With DFT (r2SCAN), we obtain for VTaN2 (space group Amm2) a longest N bond length in the first coordination shell of 2.205 angstrom.
With DFT (PBE), we obtain for CuNb (space group R-3m) a mean atomic volume of 15.5 Å³ per atom.
With revTPSS, we obtain for sudburyite (PdSb) (+3% biaxial strain in the (10-10) plane) a mean density of states in a window of roughly ±0.2 eV centred on E_F of 0.456 states/eV per atom and an average in-plane stress (tensile positive) of 3.239 GPa.
Calculations on NbCoAl2 (space group P4/mmm) with DFT (PBEsol) (remark: doubtful) yield a spin polarization ratio near the Fermi energy of -18.65 % and a maximum site-projected spin moment of 0.420 Bohr magnetons.
Calculations on FeMnBa2O6 (space group P4/mmm) with MACE-MPA-0 (machine-learned potential) yield an elastic modulus C44 of 87.20 GPa.
With PBE+D3(BJ), we obtain for BiSb3Se3Te3 (space group R3m) (+2.4% biaxial strain in the (001) plane) an energy relative to the unstrained structure of 7.744 meV per atom and an average in-plane stress (tensile positive) of 1.728 GPa.
Calculations on CdLa4OS6 (space group P63mc) with PET-OMat-S (machine-learned potential) yield a G_Hill of 27.86 GPa, a polycrystalline Young's modulus (Hill) of 73.43 GPa, an elastic modulus C11 of 103.8 GPa, an elastic modulus C12 of 52.94 GPa, an elastic modulus C13 of 40.51 GPa and an elastic modulus C33 of 129.6 GPa.
Experimentally, unstrained WSe2 (2H, P63/mmc) has a smallest direct gap of 1.73 eV. Calculations on 2H-WSe2 (+4.5% shear strain between [1-100] and [0001]) with B3PW91 yield a theoretical lowest direct bandgap of 2.598 eV.
Calculations on ordered CdSe0.5Te0.5 (space group P3m1) with PET-OMAD-S (machine-learned potential) yield a G_Hill of 13.34 GPa, a polycrystalline Young's modulus (Hill) of 36.39 GPa and a relative energy E_rel (reference: P-4m2 structure) of 4.95 meV per atom.
With PET-OMat-S (machine-learned potential), we obtain for Hf3Si4Ge7 (space group Cm) a wavenumber of the lowest-lying optical phonon at the Brillouin zone centre (negative if imaginary) of -45.78 1/cm.
With PET-OMat-S (machine-learned potential), we obtain for VInO3 (space group R3c) (-3.6% uniaxial strain along [0001], other dimensions held) an energy relative to the unstrained structure of 10.59 meV per atom and a tension-positive uniaxial stress of -7.930 GPa.
Experimentally, unstrained GaS (P63/mmc) has a band gap of 2.5 eV. With PBE+D3(BJ), we obtain for beta-GaS (space group P63/mmc) (-1.5% uniaxial strain along [1-100]) a theoretical energy band gap of 1.51 eV.
Calculations on ZnSO4 (space group Pnma) (+1.6% uniaxial strain along [010], other dimensions held) with DFT (PBEsol) yield an average distance from each atom to its closest neighbor of 1.567 angstrom, a minimum first-shell distance around S of 1.476 angstrom and a longest S bond length in the first coordination shell of 1.515 angstrom.
With DFT (LDA), we obtain for Sn2Si4C3Ge3 (space group P3m1) a mean atomic volume of 16.6 Å³ per atom.
Calculations on GaY3P4 (space group Pm-3m) with DFT (PBEsol) yield an incompressibility of 86 GPa.
With GW (G0W0@LDA), we obtain for tetragonal NbKO3 (+0.8% uniaxial strain along [100]) a theoretical energy band gap of 2.85 eV.
With DFT (PBEsol), we obtain for WRuO5 (space group I4mm) (at 6 GPa) a mean atomic volume of 15.9 Å³ per atom.
Experiment gives unstrained WMgBa2O6 (Fm-3m) a volume of 13.35 Å³/atom (diffraction). With DFT (PBE), we obtain for double perovskite WMgBa2O6 (space group Fm-3m) (-4.5% uniaxial strain along [001]) a mean atomic volume of 13.4 Å³ per atom.
Calculations on Al3P2As (space group P3m1) (+2.4% biaxial strain in the (0001) plane, other dimensions held) with revPBE+D3(BJ) yield a hole effective mass (harmonic mean over directions) of 0.314 m₀, an energy relative to the unstrained structure of 15.17 meV per atom and an average in-plane stress (tensile positive) of 4.689 GPa.
With DFT (PBE), we obtain for NiCo2Fe3 (space group P4/mmm) (+1.5% biaxial strain in the (001) plane) a theoretical energy band gap of 0.00 eV.
With r2SCAN+rVV10, we obtain for Ge3Si11 (space group Imm2) (at 1.5 GPa) a mean atomic volume of 20.2 Å³ per atom.
Calculations on SnFe2Mn (space group P4/mmm) with SevenNet-l3i5 (machine-learned potential) (remark: doubtful: it relaxed to a cell whose proportions differ from the given one's by over 8%) yield a heat of formation of 0.07 eV per atom.
With DFT (r2SCAN), we obtain for ordered Mg0.5Zn0.5O (space group P4/mmm) (+3% biaxial strain in the (001) plane, other dimensions held) an energy relative to the unstrained structure of 19.07 meV per atom and an average in-plane stress (tensile positive) of 10.04 GPa.
Experiment gives NaBr (Fm-3m) at ambient pressure a melting point of 1028 K. Calculations on rocksalt NaBr (at 4.5 GPa) with DFT (r2SCAN) yield a hole effective mass (harmonic mean over directions) of 0.891 m₀ and a temperature of fusion (T_fus) of 1600 K.